DFT (r2SCAN) gives a Mg-for-Ti substitution in 1T-TiSe2 (1 in 9) (remark: doubtful: it includes the strain energy of another functional's geometry) an energy of substitution of 2.2 eV.

DFT (r2SCAN) gives the (101) surface of Pt5Zn (space group P4/mmm) (10.7 Å film) a mean distance to the closest neighbouring atom of 2.627 angstrom, a z_max − z_min of the slab's atomic positions of 9.573 angstrom and a minimum atomic pair distance r_min of 2.556 angstrom.

DFT (PBEsol) predicts that a neutral K interstitial in K2MgCoH6 (space group P-3) (30-atom cell) has a density of states within about 0.4 eV of the Fermi energy of 0.280 states/eV per atom, a spin polarisation of the electronic states near the Fermi level of 8.27 %, a net μ_spin per cell of 1.61 Bohr magnetons and a largest atomic spin magnetic moment of 0.256 Bohr magnetons.

hybrid DFT (HSE06) gives the (001) surface of Ti2TaW2Mo4 (space group C2/m) (13.4 Å film) (remark: doubtful: it includes the strain energy of another functional's geometry) a surface formation energy of 2.8 J m-2.

HSEsol gives the (001) surface of CaLaCuTe3 (space group P21/m) (9.6 Å film) an ionisation energy of 5.2 eV.

hybrid DFT (HSE06) predicts that a slab model of the (10-10) surface of Ca3RhIn3Ge2 (about 13 Å thick (on the ordered crystal's own axes), with Ba for the outermost Ca) has a calculated band-gap energy of 0.0 eV.

DFT (LDA) gives a Cd-for-Pd substitution (11-fold site) in Pd2Si (space group P31m) (1 in 18) (remark: doubtful: it includes the strain energy of another functional's geometry) an energy of substitution of 1.2 eV.

PET-OMat-S (machine-learned potential) gives Zr5Ru (space group C2/m) a bulk modulus K of 100 GPa.

DFT (PBEsol) predicts that a slab model of the (311) surface of Ag (about 10 Å thick, with Pd for the outermost Ag) has a work function Φ of 4.9 eV.

DFT (r2SCAN) gives a neutral N vacancy (site 1 of 2) in Al2NP (space group P3m1) (32-atom cell) a largest atomic spin magnetic moment of 0.051 Bohr magnetons.

PBEsol+DMFT gives PdNi5 (space group P-62m) a largest screened d-shell local moment in the paramagnetic phase of 0.421 Bohr magnetons and a largest instantaneous d-electron local moment of 1.046 Bohr magnetons.

hybrid DFT (HSE06) gives Zr2TiPd4Sb4 (space group I-42m) a ρ_calc of 7.832 g/cm^3, a mean distance to the closest neighbouring atom of 2.648 angstrom, a unit cell dimension a of 6.260 angstrom, a unit-cell parameter c of 12.37 angstrom, an average bond length from Zr to its 4 closest atoms of 2.704 angstrom and an average bond length from Ti to its 4 closest atoms of 2.588 angstrom.

DFT (PBEsol) predicts that the (001) surface of Ti2TaGe6 (space group C222) (6.7 Å film) has a work function Φ of 4.2 eV.

r2SCAN+D3(BJ) predicts that a neutral Ca vacancy (site 2 of 2) in Ca4MgS5 (space group Immm) (30-atom cell) (remark: doubtful: the moment doesn't fit the electron count, so bands are partly filled on this k-mesh) has a net μ_spin per cell of 1.215 Bohr magnetons and a largest atomic spin magnetic moment of 0.160 Bohr magnetons.

PBEsol+SOC gives the (100) surface of UOSe (space group P4/nmm) (7.6 Å film) a largest atomic spin magnetic moment of 1.772 Bohr magnetons and a magnitude of the largest atomic orbital magnetic moment of 2.656 Bohr magnetons.

hybrid DFT (HSE06) predicts that ordered In0.25Ga0.75N (space group P3m1) has a calculated largest gap near E_F of 1.789 eV and a calculated energy gap between occupied and unoccupied states of 1.789 eV. In the lab, In0.25Ga0.75N (alloy, wurtzite, P63mc) shows a band gap of 2.71 eV (film, spectroscopic ellipsometry).